Relaxed structures from a DFT study of Cu on Ta's site in LiTaO3 (R3c)

They can include metastable forms and reference structures, such as a clean host or a free molecule. Learned potentials proposed many of the starting structures, and made any amorphous part.

A periodic cell (CuLi16O48Ta15, charge -3, net moment 1 μB), relaxed in HSE06:
80
Lattice="5.1374 -8.8982 0 -5.1374 -8.8982 0 -5.1374 -2.9661 -9.201" pbc="T T T"
Li -5.145 -11.813 -9.174
Li -2.602 -7.453 -9.172
Li -7.655 -7.431 -9.172
Li 0.014 -11.9 -8.966
Ta -5.139 -14.831 -8.484
Ta -7.754 -10.39 -8.467
Ta -2.533 -10.418 -8.46
Ta -5.111 -5.929 -8.492
O -4.385 -4.494 -7.648
O -4.189 -19.478 -7.519
O -4.139 -16.133 -7.485
O -6.767 -15.045 -7.491
O -1.613 -15.044 -7.489
O -4.504 -13.31 -7.487
O -6.703 -11.673 -7.493
O -1.575 -11.708 -7.542
O -4.207 -10.603 -7.513
O -1.927 -8.874 -7.486
O -7.076 -8.84 -7.515
O -4.115 -7.286 -7.529
Li -5.136 -8.903 -6.899
Li -2.43 -13.313 -6.81
Li -0.023 -9.041 -6.78
Li -2.661 -4.365 -6.818
Cu 0.001 -11.886 -6.268
Ta -2.576 -16.309 -6.187
Ta -5.135 -11.869 -6.184
Ta -2.563 -7.409 -6.18
O -3.564 -17.606 -5.201
O -3.202 -14.78 -5.215
O -6.142 -13.171 -5.214
O -3.521 -12.059 -5.198
O -5.77 -10.331 -5.214
O -3.573 -8.715 -5.202
O -6.074 -7.622 -5.2
O -0.939 -7.574 -5.19
O -3.216 -5.899 -5.217
O -1.021 -13.159 -5.107
O -0.696 -10.237 -5.057
O -3.521 -3.196 -5.1
Li 0.001 -14.784 -4.648
Li -2.568 -10.386 -4.614
Li 2.521 -10.391 -4.646
Li 0.007 -5.913 -4.494
Ta -2.514 -13.338 -3.912
Ta -5.144 -8.891 -3.857
Ta -0.046 -8.927 -3.898
Ta -2.604 -4.399 -3.912
Li -0.008 -11.834 -3.681
O -1.63 -18.007 -2.895
O -1.587 -14.658 -2.857
O 0.916 -13.576 -2.91
O -4.206 -13.55 -2.928
O -1.936 -11.781 -2.928
O -4.127 -10.187 -2.904
O 1.022 -10.2 -2.91
O -4.514 -7.369 -2.899
O 0.651 -7.329 -2.918
O -1.568 -5.755 -2.924
O -1.92 -2.926 -2.877
O -1.63 -9.05 -2.807
Li -2.557 -7.371 -2.227
Li 2.531 -7.41 -2.232
Li 0.024 -2.992 -2.244
Ta -0.018 -14.794 -1.57
Ta -2.53 -10.388 -1.571
Ta 2.542 -10.415 -1.573
Ta 0.007 -5.94 -1.616
O -3.556 -11.733 -0.673
O -0.998 -16.136 -0.603
O -3.204 -8.862 -0.596
O 1.93 -8.862 -0.619
O -1.012 -7.225 -0.616
O 1.634 -6.161 -0.611
O -3.506 -6.132 -0.615
O -0.633 -4.409 -0.644
O -0.944 -1.708 -0.615
O -0.653 -13.335 -0.534
O 1.599 -11.695 -0.536
O -0.954 -10.56 -0.522

A periodic cell (CuLi16O48Ta15, charge -4), relaxed in HSE06 with forces of up to 0.22 eV/Å left:
80
Lattice="5.1374 -8.8982 0 -5.1374 -8.8982 0 -5.1374 -2.9661 -9.201" pbc="T T T"
Li -5.15 -11.797 -9.184
Li -2.615 -7.458 -9.179
Li -7.642 -7.43 -9.178
Li -0.004 -11.858 -8.886
Ta -5.14 -14.829 -8.481
Ta -7.736 -10.369 -8.48
Ta -2.564 -10.406 -8.476
Ta -5.113 -5.906 -8.481
O -4.204 -19.357 -7.646
O -1.677 -11.752 -7.648
O -4.394 -4.476 -7.634
O -4.142 -16.131 -7.483
O -6.765 -15.034 -7.482
O -1.618 -15.041 -7.478
O -4.503 -13.308 -7.488
O -6.716 -11.671 -7.474
O -4.238 -10.591 -7.521
O -1.939 -8.868 -7.484
O -7.056 -8.823 -7.522
O -4.115 -7.272 -7.52
Li -5.138 -8.896 -6.907
Li -2.383 -13.297 -6.788
Li -0.049 -9.07 -6.784
Li -2.699 -4.318 -6.772
Ta -2.581 -16.302 -6.186
Ta -5.138 -11.881 -6.183
Cu 0.002 -11.839 -6.245
Ta -2.557 -7.407 -6.182
O -3.558 -17.623 -5.208
O -3.24 -14.811 -5.198
O -6.103 -13.191 -5.197
O -3.512 -12.06 -5.201
O -5.76 -10.336 -5.205
O -3.572 -8.715 -5.198
O -6.079 -7.628 -5.196
O -0.936 -7.591 -5.196
O -3.205 -5.9 -5.209
O -1.063 -13.283 -5.071
O -0.699 -10.247 -5.056
O -3.38 -3.174 -5.064
Li -2.585 -19.276 -4.631
Li -2.559 -10.395 -4.622
Li -5.121 -5.907 -4.642
Li -0.001 -5.929 -4.466
Ta -2.511 -13.35 -3.906
Ta -5.141 -8.896 -3.861
Ta -0.028 -8.944 -3.906
Ta -2.592 -4.389 -3.896
Li 0.004 -11.858 -3.764
O -1.628 -18.019 -2.9
O -4.244 -13.559 -2.928
O 0.901 -13.57 -2.928
O -1.938 -11.786 -2.927
O -4.128 -10.189 -2.898
O 1.036 -10.229 -2.927
O -4.518 -7.369 -2.904
O 0.653 -7.35 -2.923
O -1.554 -5.796 -2.929
O -1.61 -14.667 -2.814
O -1.624 -9.066 -2.814
O -1.891 -2.952 -2.816
Li -2.537 -7.364 -2.22
Li 2.513 -7.406 -2.216
Li 0.031 -3.004 -2.221
Ta -0.019 -14.791 -1.568
Ta -2.523 -10.382 -1.573
Ta 2.543 -10.414 -1.567
Ta -0.002 -5.926 -1.631
O -3.557 -11.725 -0.663
O 1.896 -8.85 -0.668
O -3.477 -6.105 -0.666
O -0.998 -16.128 -0.608
O -3.196 -8.863 -0.604
O -1.008 -7.239 -0.639
O 1.632 -6.151 -0.637
O -0.632 -4.411 -0.633
O -0.944 -1.694 -0.6
O -0.651 -13.329 -0.526
O 1.601 -11.692 -0.525
O -0.949 -10.559 -0.521

A periodic cell (CuLi16O48Ta15), relaxed in HSE06 with forces of up to 0.15 eV/Å left:
80
Lattice="5.1374 -8.8982 0 -5.1374 -8.8982 0 -5.1374 -2.9661 -9.201" pbc="T T T"
Li -5.124 -11.868 -9.173
Li -7.695 -7.436 -9.18
Li -2.569 -7.427 -9.176
Li 0.006 -11.876 -9.03
Ta -5.137 -14.841 -8.462
Ta -7.727 -10.405 -8.464
Ta -2.544 -10.409 -8.463
Ta -5.137 -5.917 -8.459
O -4.229 -19.547 -7.484
O -4.133 -16.143 -7.491
O -6.768 -15.052 -7.497
O -1.625 -15.056 -7.517
O -4.503 -13.313 -7.501
O -6.699 -11.687 -7.512
O -1.511 -11.7 -7.478
O -4.194 -10.614 -7.513
O -7.081 -8.861 -7.518
O -1.942 -8.863 -7.526
O -4.128 -7.239 -7.506
O -4.521 -4.37 -7.477
Li -5.135 -8.912 -6.874
Li -2.469 -13.336 -6.832
Li -0.029 -9.004 -6.833
Li -2.632 -4.394 -6.835
Cu 0.005 -11.873 -6.266
Ta -2.557 -16.335 -6.182
Ta -5.133 -11.869 -6.181
Ta -2.571 -7.438 -6.183
O -0.963 -13.131 -5.271
O -0.612 -10.396 -5.288
O -3.558 -3.177 -5.27
O -3.55 -17.623 -5.193
O -3.137 -14.768 -5.228
O -6.183 -13.151 -5.221
O -3.517 -12.077 -5.192
O -5.763 -10.336 -5.221
O -3.571 -8.741 -5.214
O -0.93 -7.698 -5.225
O -6.059 -7.638 -5.214
O -3.187 -5.917 -5.199
Li -2.537 -10.415 -4.639
Li -5.124 -5.909 -4.646
Li 0.006 -5.944 -4.566
Li -2.591 -1.502 -4.634
Ta -2.538 -13.32 -3.896
Ta 0.022 -8.951 -3.891
Ta -5.137 -8.909 -3.868
Ta -2.618 -4.455 -3.897
O -1.633 -18.014 -2.906
O -1.542 -14.649 -2.937
O -4.172 -13.582 -2.921
O 0.929 -13.568 -2.895
O -1.928 -11.823 -2.896
O -4.135 -10.216 -2.899
O 1.007 -10.221 -2.891
O -1.629 -9.147 -2.944
O -4.497 -7.38 -2.908
O 0.612 -7.392 -2.925
O -1.565 -5.73 -2.912
O -1.956 -2.917 -2.949
Li 0.003 -11.877 -2.269
Li -2.556 -7.429 -2.292
Li 2.564 -7.418 -2.291
Li -0.005 -2.988 -2.295
Ta -0.01 -14.85 -1.575
Ta -2.564 -10.385 -1.574
Ta 2.587 -10.407 -1.574
Ta 0.004 -5.942 -1.574
O -1.014 -16.148 -0.614
O -0.626 -13.31 -0.612
O -3.558 -11.673 -0.575
O 1.573 -11.703 -0.606
O -0.928 -10.598 -0.605
O 1.962 -8.881 -0.587
O -3.182 -8.847 -0.621
O -1.02 -7.232 -0.607
O -3.526 -6.158 -0.577
O 1.634 -6.182 -0.607
O -0.599 -4.398 -0.615
O -0.922 -1.715 -0.61

A periodic cell (CuLi16O48Ta15), relaxed in HSE06 with forces of up to 0.22 eV/Å left:
80
Lattice="5.1374 -8.8982 0 -5.1374 -8.8982 0 -5.1374 -2.9661 -9.201" pbc="T T T"
Li -7.687 -16.319 -9.193
Li -5.147 -11.843 -9.195
Li -7.687 -7.434 -9.159
Li 0.021 -11.869 -9.088
Ta -5.123 -14.83 -8.478
Ta -7.747 -10.389 -8.463
Ta -2.547 -10.43 -8.458
Ta -5.132 -5.912 -8.447
O -4.224 -19.504 -7.534
O -4.121 -16.143 -7.516
O -6.758 -15.083 -7.512
O -1.63 -15.058 -7.505
O -4.509 -13.314 -7.499
O -6.721 -11.699 -7.509
O -1.566 -11.737 -7.537
O -4.211 -10.611 -7.52
O -7.08 -8.854 -7.512
O -1.918 -8.898 -7.49
O -4.12 -7.253 -7.506
O -4.485 -4.413 -7.506
Li -5.087 -17.795 -6.977
Li -2.537 -13.353 -6.855
Li -5.152 -8.909 -6.901
Li -2.566 -4.506 -6.942
Cu -0.053 -11.915 -6.348
Ta -2.566 -16.33 -6.174
Ta -5.149 -11.848 -6.187
Ta -2.574 -7.449 -6.186
O -3.596 -17.643 -5.225
O -3.205 -14.805 -5.217
O -1.035 -13.162 -5.213
O -6.226 -13.139 -5.236
O -3.558 -12.094 -5.185
O -0.73 -10.442 -5.185
O -5.768 -10.324 -5.222
O -3.583 -8.731 -5.209
O -0.929 -7.721 -5.214
O -6.077 -7.63 -5.199
O -3.168 -5.895 -5.222
O -3.557 -3.1 -5.178
Li 0.017 -14.754 -4.649
Li -5.074 -14.781 -4.523
Li -2.656 -10.426 -4.541
Li 2.556 -10.332 -4.548
Ta -2.495 -13.349 -3.935
Ta -5.138 -8.888 -3.87
Ta 0.032 -8.858 -3.835
Ta -2.527 -4.518 -3.835
O 1.007 -10.254 -2.956
O -1.641 -18.026 -2.917
O -1.543 -14.664 -2.912
O -4.195 -13.608 -2.925
O 0.939 -13.553 -2.939
O -1.944 -11.814 -2.909
O -4.124 -10.201 -2.913
O -1.605 -9.119 -2.895
O -4.487 -7.377 -2.905
O 0.673 -7.393 -2.883
O -1.537 -5.805 -2.914
O -1.929 -2.952 -2.909
Li -5.097 -11.902 -2.287
Li -0.004 -11.883 -2.299
Li -2.539 -7.446 -2.202
Li 2.602 -7.415 -2.236
Ta -0.006 -14.841 -1.583
Ta -2.562 -10.395 -1.575
Ta 2.587 -10.408 -1.576
Ta 0.053 -5.905 -1.54
O -1.002 -16.143 -0.616
O -0.616 -13.305 -0.621
O -3.567 -11.685 -0.593
O 1.572 -11.697 -0.61
O -0.929 -10.599 -0.598
O 1.945 -8.867 -0.628
O -3.182 -8.846 -0.631
O -0.993 -7.222 -0.612
O -3.498 -6.141 -0.616
O 1.67 -6.149 -0.59
O -0.617 -4.397 -0.611
O -0.931 -1.71 -0.608

A periodic cell (CuLi16O48Ta15, charge +4), relaxed in HSE06 with forces of up to 0.15 eV/Å left:
80
Lattice="5.1374 -8.8982 0 -5.1374 -8.8982 0 -5.1374 -2.9661 -9.201" pbc="T T T"
Li -5.074 -11.948 -9.16
Li -2.646 -16.336 -9.122
Li -2.577 -7.363 -9.116
Ta -5.153 -14.848 -8.528
Ta -7.64 -10.413 -8.51
Ta -2.577 -10.371 -8.507
Ta -5.186 -5.946 -8.517
O -4.39 -19.324 -7.805
O -1.527 -11.865 -7.624
O -4.457 -4.29 -7.606
O -6.726 -15.114 -7.451
O -4.607 -13.326 -7.466
O -4.184 -10.674 -7.489
O -7.104 -8.856 -7.493
O -4.107 -7.181 -7.487
O -4.107 -16.057 -7.447
O -1.594 -14.988 -7.435
O -6.823 -11.691 -7.389
O -1.927 -8.942 -7.443
Li -5.12 -17.654 -6.958
Li -2.7 -13.41 -6.983
Li -7.662 -13.451 -6.927
Li -5.13 -8.909 -6.852
Cu 0.027 -11.772 -6.779
Ta -2.51 -16.334 -6.167
Ta -5.157 -11.851 -6.159
Ta -2.609 -7.465 -6.166
Li -5.136 -14.862 -5.612
O -3.594 -17.583 -5.18
O -3.111 -14.719 -5.214
O -6.211 -13.178 -5.192
O -3.5 -12.146 -5.187
O 1.288 -11.869 -5.246
O -0.557 -10.712 -5.238
O -5.779 -10.341 -5.196
O -3.587 -8.758 -5.196
O -0.916 -7.732 -5.224
O -6.043 -7.642 -5.186
O -3.173 -5.886 -5.188
O 0.008 -11.86 -4.715
Li -2.64 -10.432 -4.508
Li 2.59 -10.284 -4.494
Li -5.016 -6.128 -4.433
Ta -5.145 -8.934 -3.853
Ta 0.081 -8.712 -3.782
Ta -2.458 -4.633 -3.772
Ta -2.846 -13.388 -3.749
O -1.574 -14.59 -2.978
O -1.983 -11.864 -2.96
O -1.583 -9.171 -2.973
O -2.014 -2.967 -2.964
O -1.641 -18.056 -2.901
O 0.942 -13.608 -2.932
O -4.12 -10.215 -2.89
O 1.005 -10.168 -2.924
O -4.538 -7.381 -2.897
O 0.722 -7.318 -2.771
O -4.355 -13.485 -2.739
O -1.605 -5.883 -2.74
Li -2.457 -16.346 -2.305
Li -0.013 -11.875 -2.341
Li -2.647 -7.566 -2.32
Li -0.096 -2.847 -2.276
Ta -0.053 -14.808 -1.602
Ta -2.542 -10.42 -1.593
Ta 2.52 -10.418 -1.589
Ta -0.015 -5.944 -1.443
O -1.104 -16.135 -0.71
O -3.126 -8.834 -0.682
O -0.931 -1.769 -0.681
O -0.677 -13.314 -0.602
O -3.561 -11.661 -0.557
O 1.555 -11.736 -0.607
O -0.91 -10.607 -0.62
O 1.945 -8.908 -0.562
O -0.962 -7.299 -0.503
O -3.585 -6.165 -0.518
O 1.617 -6.116 -0.488
O -0.688 -4.442 -0.49
Li -5.131 -8.897 -0.35

A periodic cell (CuLi16O48Ta15, charge +4), relaxed in HSE06 with forces of up to 0.17 eV/Å left:
80
Lattice="5.1374 -8.8982 0 -5.1374 -8.8982 0 -5.1374 -2.9661 -9.201" pbc="T T T"
Li -5.055 -11.954 -9.189
Li -2.637 -16.309 -9.134
Li -2.571 -7.366 -9.142
Ta -5.153 -14.853 -8.525
Ta -7.594 -10.366 -8.536
Ta -2.574 -10.399 -8.485
Ta -5.175 -5.952 -8.524
O -4.468 -4.297 -7.737
O -4.269 -19.188 -7.639
O -1.642 -11.915 -7.627
O -6.735 -15.121 -7.469
O -4.636 -13.327 -7.462
O -4.208 -10.673 -7.498
O -7.037 -8.828 -7.501
O -4.106 -7.204 -7.504
O -4.092 -16.042 -7.446
O -1.585 -14.993 -7.44
O -6.86 -11.668 -7.375
O -1.923 -8.964 -7.424
Li -7.674 -13.444 -7.03
Li -2.728 -13.437 -6.986
Li -5.126 -17.602 -6.883
Li -5.118 -8.917 -6.861
Cu -0.093 -11.926 -6.801
Ta -2.497 -16.334 -6.17
Ta -5.178 -11.847 -6.155
Ta -2.617 -7.466 -6.184
Li -5.136 -14.836 -5.615
O 1.136 -12.077 -5.27
O -0.651 -10.881 -5.278
O -3.611 -17.605 -5.202
O -3.094 -14.716 -5.217
O -6.217 -13.178 -5.192
O -3.527 -12.144 -5.175
O -5.786 -10.335 -5.187
O -3.584 -8.757 -5.196
O -0.913 -7.694 -5.226
O -6.043 -7.625 -5.171
O -3.18 -5.89 -5.205
O 0.136 -11.651 -4.505
Li -2.668 -10.448 -4.471
Li -2.5 -19.127 -4.45
Li -4.992 -6.131 -4.407
Ta -5.135 -8.924 -3.858
Ta 0.079 -8.641 -3.772
Ta -2.462 -4.653 -3.774
Ta -2.838 -13.388 -3.742
O -1.972 -11.857 -2.966
O -1.573 -9.15 -2.971
O -2.062 -2.954 -3.004
O -1.627 -18.048 -2.902
O -1.581 -14.593 -2.938
O 0.932 -13.633 -2.939
O -4.115 -10.207 -2.884
O 1.009 -10.105 -2.93
O -4.527 -7.389 -2.885
O 0.763 -7.264 -2.798
O -4.354 -13.461 -2.747
O -1.594 -5.893 -2.749
Li -2.449 -16.352 -2.257
Li -0.026 -11.9 -2.255
Li -2.639 -7.556 -2.304
Li -0.119 -2.84 -2.294
Ta -0.031 -14.827 -1.578
Ta -2.541 -10.411 -1.587
Ta 2.511 -10.406 -1.597
Ta 0.013 -5.919 -1.44
O -1.056 -16.162 -0.653
O -3.119 -8.83 -0.662
O -0.944 -1.794 -0.718
O -0.664 -13.319 -0.601
O -3.55 -11.681 -0.581
O 1.54 -11.729 -0.624
O -0.906 -10.612 -0.627
O 1.931 -8.883 -0.607
O -0.916 -7.309 -0.528
O -3.549 -6.174 -0.54
O 1.635 -6.109 -0.493
O -0.71 -4.439 -0.518
Li -5.126 -8.991 -0.445

A periodic cell (CuLi16O48Ta15, charge +1, net moment 1 μB), relaxed in HSE06 with forces of up to 0.14 eV/Å left:
80
Lattice="5.1374 -8.8982 0 -5.1374 -8.8982 0 -5.1374 -2.9661 -9.201" pbc="T T T"
Li -5.129 -11.924 -9.171
Li -2.577 -7.391 -9.149
Ta -5.144 -14.855 -8.479
Ta -7.727 -10.368 -8.458
Ta -2.59 -10.374 -8.48
Ta -5.126 -5.88 -8.489
O -4.249 -19.339 -7.591
O -1.661 -11.737 -7.552
O -4.536 -4.304 -7.622
O -4.111 -16.088 -7.473
O -6.789 -15.046 -7.53
O -1.625 -15.002 -7.53
O -4.567 -13.283 -7.52
O -4.234 -10.605 -7.511
O -1.969 -8.851 -7.515
O -7.048 -8.825 -7.518
O -4.129 -7.186 -7.498
O -6.783 -11.685 -7.425
Li -7.75 -13.396 -7.098
Li -2.665 -13.36 -7.007
Li -5.119 -8.881 -6.876
Li -0.021 -8.867 -6.848
Cu -0.089 -11.628 -6.564
Ta -2.496 -16.305 -6.197
Ta -5.162 -11.865 -6.176
Ta -2.573 -7.411 -6.183
O -0.62 -10.232 -5.305
O -3.528 -17.532 -5.185
O -3.008 -14.674 -5.234
O -6.209 -13.132 -5.172
O -3.479 -12.117 -5.222
O -5.761 -10.328 -5.211
O -3.559 -8.721 -5.207
O -6.019 -7.627 -5.216
O -0.925 -7.577 -5.238
O -3.183 -5.871 -5.189
O -0.124 -12.951 -5.058
O 1.016 -12.343 -5.043
Li -2.494 -10.42 -4.687
Li 0.055 -6.046 -4.586
Li -2.469 -19.056 -4.427
Li -5.044 -6.1 -4.436
Ta -0.044 -8.956 -3.968
Ta -5.102 -8.93 -3.869
Ta -2.736 -13.342 -3.775
Ta -2.505 -4.591 -3.775
O -1.91 -11.825 -2.972
O 1.009 -10.203 -2.955
O -2.02 -2.922 -2.996
O -1.636 -18.026 -2.944
O -1.555 -14.594 -2.935
O -4.301 -13.529 -2.884
O -4.134 -10.231 -2.899
O -1.644 -9.121 -2.933
O -4.522 -7.377 -2.909
O 0.601 -7.333 -2.948
O 0.979 -13.612 -2.827
O -1.584 -5.854 -2.825
Li -2.587 -16.338 -2.363
Li 0.011 -11.881 -2.282
Li -2.612 -7.504 -2.231
Li -0.072 -2.941 -2.188
Ta -2.546 -10.381 -1.598
Ta 2.527 -10.377 -1.594
Ta -0.007 -14.845 -1.542
Ta 0.002 -6.028 -1.504
O -0.947 -1.74 -0.694
O -1.024 -16.163 -0.621
O -0.638 -13.321 -0.583
O -3.559 -11.683 -0.624
O 1.55 -11.688 -0.616
O -0.924 -10.613 -0.627
O 1.914 -8.853 -0.635
O -3.154 -8.848 -0.628
O -3.486 -6.157 -0.613
O 1.665 -6.131 -0.617
O -0.612 -4.434 -0.619
O -0.971 -7.301 -0.538
Li -2.526 -4.437 -0.003
Li -0.023 -0.044 -0.047

A periodic cell (CuLi16O48Ta15, charge +3, net moment 1 μB), relaxed in HSE06 with forces of up to 0.22 eV/Å left:
80
Lattice="5.1374 -8.8982 0 -5.1374 -8.8982 0 -5.1374 -2.9661 -9.201" pbc="T T T"
Li -2.618 -16.33 -9.159
Li -5.099 -11.917 -9.167
Li -2.58 -7.396 -9.142
Ta -5.156 -14.847 -8.535
Ta -7.697 -10.391 -8.493
Ta -2.547 -10.403 -8.491
Ta -5.177 -5.948 -8.513
O -4.321 -19.3 -7.69
O -1.535 -11.838 -7.582
O -4.454 -4.29 -7.627
O -4.114 -16.057 -7.451
O -6.731 -15.107 -7.459
O -4.599 -13.327 -7.474
O -4.187 -10.661 -7.498
O -1.932 -8.929 -7.463
O -7.085 -8.827 -7.519
O -4.115 -7.212 -7.501
O -1.594 -14.981 -7.442
O -6.798 -11.672 -7.426
Li -5.125 -17.673 -6.951
Li -2.689 -13.384 -6.988
Li -7.673 -13.428 -6.936
Li -5.132 -8.912 -6.88
Cu 0.017 -11.814 -6.691
Ta -2.512 -16.335 -6.175
Ta -5.154 -11.841 -6.177
Ta -2.618 -7.473 -6.178
Li -5.144 -14.854 -5.601
O -3.588 -17.582 -5.188
O -3.107 -14.715 -5.229
O -6.23 -13.164 -5.227
O -3.506 -12.143 -5.192
O 1.268 -11.963 -5.205
O -0.57 -10.731 -5.183
O -5.79 -10.341 -5.203
O -3.587 -8.77 -5.201
O -0.922 -7.74 -5.241
O -6.043 -7.638 -5.193
O -3.177 -5.907 -5.198
O -0.012 -11.878 -4.566
Li -2.622 -10.443 -4.517
Li 2.552 -10.33 -4.52
Li -5.023 -6.119 -4.42
Ta -5.152 -8.936 -3.857
Ta 0.065 -8.743 -3.804
Ta -2.479 -4.61 -3.8
Ta -2.828 -13.387 -3.749
O -1.565 -14.59 -2.981
O -1.597 -9.154 -2.959
O -2.009 -2.962 -2.964
O -1.644 -18.046 -2.904
O 0.941 -13.623 -2.944
O -2.008 -11.852 -2.937
O -4.132 -10.218 -2.89
O 1.011 -10.153 -2.912
O -4.539 -7.388 -2.907
O -4.338 -13.494 -2.754
O 0.706 -7.332 -2.803
O -1.589 -5.851 -2.782
Li -0.016 -11.874 -2.367
Li -2.467 -16.326 -2.281
Li -2.635 -7.515 -2.283
Li -0.097 -2.872 -2.262
Ta -0.004 -14.82 -1.584
Ta -2.552 -10.396 -1.589
Ta 2.525 -10.41 -1.592
Ta -0.012 -5.969 -1.456
O -1.067 -16.142 -0.681
O -3.153 -8.825 -0.667
O -0.935 -1.768 -0.678
O -0.665 -13.317 -0.608
O -3.56 -11.656 -0.55
O 1.554 -11.729 -0.613
O -0.919 -10.602 -0.621
O 1.944 -8.898 -0.574
O -3.52 -6.138 -0.606
O -0.975 -7.295 -0.53
O 1.626 -6.143 -0.516
O -0.672 -4.435 -0.513
Li -5.133 -8.914 -0.247

A periodic cell (CuLi16O48Ta15, charge +3, net moment 3 μB), relaxed in DD-RSH-CAM with forces of up to 0.37 eV/Å left:
80
Lattice="5.1374 -8.8982 0 -5.1374 -8.8982 0 -5.1374 -2.9661 -9.201" pbc="T T T"
Li -2.6 -16.317 -9.166
Li -5.115 -11.915 -9.191
Li -2.573 -7.41 -9.158
Ta -5.154 -14.853 -8.522
Ta -7.708 -10.38 -8.499
Ta -2.578 -10.412 -8.488
Ta -5.136 -5.927 -8.483
O -4.276 -19.327 -7.644
O -1.626 -11.795 -7.581
O -4.418 -4.416 -7.565
O -6.719 -15.126 -7.452
O -4.622 -13.333 -7.464
O -4.212 -10.664 -7.499
O -1.946 -8.936 -7.46
O -7.12 -8.833 -7.507
O -4.103 -7.224 -7.496
O -4.116 -16.048 -7.44
O -1.585 -15.015 -7.447
O -6.792 -11.66 -7.439
Li -5.118 -17.676 -6.969
Li -7.645 -13.459 -6.993
Li -2.707 -13.394 -7.024
Cu 0.029 -11.812 -6.894
Li -5.145 -8.912 -6.901
Ta -2.513 -16.323 -6.178
Ta -5.177 -11.839 -6.185
Ta -2.61 -7.485 -6.184
Li -5.158 -14.851 -5.62
O -3.6 -17.568 -5.17
O -3.103 -14.714 -5.227
O -6.261 -13.147 -5.229
O -3.548 -12.157 -5.179
O 1.225 -12.012 -5.16
O -0.553 -10.835 -5.174
O -5.783 -10.337 -5.199
O -3.585 -8.765 -5.192
O -0.922 -7.752 -5.231
O -6.054 -7.652 -5.188
O -3.148 -5.928 -5.177
Li -2.518 -19.144 -4.468
O 0.157 -11.693 -4.493
Li -2.663 -10.46 -4.475
Li -4.998 -6.149 -4.408
Ta -5.142 -8.937 -3.875
Ta 0.073 -8.678 -3.769
Ta -2.462 -4.628 -3.781
Ta -2.85 -13.395 -3.747
O -1.575 -14.569 -2.972
O 0.938 -13.636 -2.96
O -2.011 -11.85 -2.968
O -1.613 -18.062 -2.888
O -4.124 -10.2 -2.889
O 1.027 -10.111 -2.91
O -1.573 -9.158 -2.941
O -4.56 -7.394 -2.901
O -2.033 -2.969 -2.948
O -4.349 -13.496 -2.752
O 0.712 -7.296 -2.788
O -1.586 -5.861 -2.776
Li -2.461 -16.324 -2.26
Li -0.032 -11.898 -2.271
Li -2.637 -7.518 -2.267
Li -0.089 -2.872 -2.235
Ta 0 -14.816 -1.584
Ta -2.559 -10.413 -1.587
Ta 2.53 -10.405 -1.581
Ta -0.023 -5.935 -1.416
O -1.076 -16.12 -0.682
O -3.156 -8.844 -0.665
O -0.941 -1.764 -0.657
O -0.64 -13.308 -0.611
O -3.568 -11.686 -0.606
O 1.544 -11.706 -0.6
O -0.935 -10.627 -0.615
O 1.935 -8.884 -0.606
O -3.519 -6.145 -0.635
Li -5.148 -8.898 -0.546
O -0.988 -7.281 -0.528
O 1.611 -6.126 -0.515
O -0.674 -4.429 -0.509

A periodic cell (CuLi16O48Ta15, charge +2, net moment 2 μB), relaxed in DD-RSH-CAM with forces of up to 0.15 eV/Å left:
80
Lattice="5.1374 -8.8982 0 -5.1374 -8.8982 0 -5.1374 -2.9661 -9.201" pbc="T T T"
Li -2.565 -16.313 -9.18
Li -2.593 -7.44 -9.165
Ta -5.16 -14.849 -8.531
Ta -7.721 -10.383 -8.495
Ta -2.554 -10.433 -8.468
Ta -5.124 -5.894 -8.462
O -4.274 -19.355 -7.65
O -6.722 -15.111 -7.451
O -1.597 -15.021 -7.47
O -4.607 -13.329 -7.475
O -1.585 -11.744 -7.526
O -4.215 -10.655 -7.503
O -1.956 -8.91 -7.491
O -7.111 -8.83 -7.517
O -4.105 -7.226 -7.496
O -4.474 -4.393 -7.534
O -4.124 -16.051 -7.441
O -6.782 -11.658 -7.448
Li -5.122 -17.698 -6.972
Li -2.672 -13.369 -7.034
Li -2.562 -4.533 -6.955
Li -5.141 -8.905 -6.925
Cu 0.068 -11.763 -6.701
Ta -2.507 -16.325 -6.185
Ta -5.17 -11.837 -6.194
Ta -2.614 -7.487 -6.186
Li -5.158 -14.866 -5.594
O -0.925 -7.786 -5.255
O -3.577 -17.543 -5.171
O -3.084 -14.7 -5.244
O -6.254 -13.145 -5.24
O -3.539 -12.147 -5.19
O -5.787 -10.344 -5.199
O -3.591 -8.765 -5.195
O -6.047 -7.65 -5.195
O -3.147 -5.932 -5.186
O 1.319 -11.953 -5.145
O -0.492 -10.663 -5.125
O 0.021 -11.853 -4.59
Li -2.587 -10.455 -4.534
Li 2.534 -10.328 -4.517
Li -4.998 -6.139 -4.415
Ta -5.156 -8.946 -3.864
Ta -2.832 -13.386 -3.761
Ta 0.06 -8.764 -3.802
Ta -2.487 -4.589 -3.806
O -1.572 -14.571 -2.975
O 0.934 -13.641 -2.959
O -2.024 -11.844 -2.959
O -1.63 -18.062 -2.893
O -4.136 -10.206 -2.883
O 1.031 -10.148 -2.899
O -1.596 -9.159 -2.937
O -4.562 -7.396 -2.906
O -2.002 -2.972 -2.92
O -4.331 -13.517 -2.776
O 0.664 -7.347 -2.811
O -1.596 -5.818 -2.794
Li -0.019 -11.881 -2.42
Li -2.622 -7.494 -2.273
Li -2.511 -16.327 -2.245
Li -0.084 -2.902 -2.198
Ta -0.006 -14.826 -1.586
Ta -2.564 -10.405 -1.59
Ta 2.538 -10.409 -1.579
Ta -0.025 -5.951 -1.444
O -1.069 -16.128 -0.669
O -3.166 -8.844 -0.654
O -0.642 -13.32 -0.606
O -3.569 -11.677 -0.593
O 1.553 -11.708 -0.595
O -0.94 -10.62 -0.614
O 1.949 -8.894 -0.587
O -3.522 -6.146 -0.636
O -0.932 -1.753 -0.642
O -1.01 -7.277 -0.548
O 1.606 -6.16 -0.546
O -0.641 -4.433 -0.525
Li -5.144 -8.901 -0.312
Li 0.015 -8.931 0
